At the GGA-PBEsol level, PbFe2SnO6 (R3) shows a me* of 1.03 m_e.

At the WC level, cubic ordered Sn0.5Si0.5O2 (F-43m) shows a me* of 0.45 m_e.

At the mBJ level, orthorhombic GeSi2O6 (C222) (lattice fixed to that of SnSi2O6) shows a me* of 0.58 m_e.

According to DFT-LDA, monoclinic ordered Sn0.25Ge0.75Se (Pm) has a me* of 0.21 m_e.

According to AM05, monoclinic KNaH4N2 (Pm) has a me* of 0.42 m_e.

According to AM05, orthorhombic ordered Mg0.125Zn0.875O (Amm2) has a me* of 0.18 m_e.

At the DFT-LDA level, α-gallium orthoarsenate (P3_121) shows a me* of 0.45 m_e.

According to GGA-PBE, Ge3Si13 (Pm) (+1.5% biaxial strain in the (001) plane, other dimensions held) (remark: doubtful) has a me* of 0.28 m_e.

According to WC, monoclinic Cs2PNO6 (Pm) (-1% equibiaxial strain in (100)) has a me* of 1.14 m_e.

According to GGA-PBE, orthorhombic La2TiO5 has a me* of 2.27 m_e.

At the GGA-PBEsol level, tetragonal In6ScBN8 (P-42m) shows a me* of 0.14 m_e.

At the GGA-PBEsol level, rhombohedral GaBP2 (R3m) (remark: doubtful: the gap is so narrow that the bands may be inverted) shows a me* of 0.31 m_e.

According to DFT-LDA, orthorhombic BaPbZr2O6 (Pmm2) (uniaxially strained by -1.5% along [001]) has a me* of 0.67 m_e.

At the GGA-PBE level, trigonal LuCu2InO4 (P-3m1) shows a me* of 0.47 m_e.

According to rSCAN, 4H-silicon (+2% equibiaxial strain in (11-20)) has a me* of 0.31 m_e. When unstrained Si (Fd-3m) is measured, the electron mass is 0.26 mₑ (a conductivity mass).

At the WC level, trigonal titania (P3_121) shows a me* of 1.15 m_e. As measured, TiO2 (anatase, I41/amd) has an electron mass of 1 m_e (approximate).